Calculated properties

| formula | space group | method | V/N [Å³/atom] | lab value |
|---|---|---|---|---|
| α-tantalum hemicarbide | P-3m1 | rev-vdW-DF2 | 13.8 | volume 13.77 Å³/atom (293 K, diffraction) |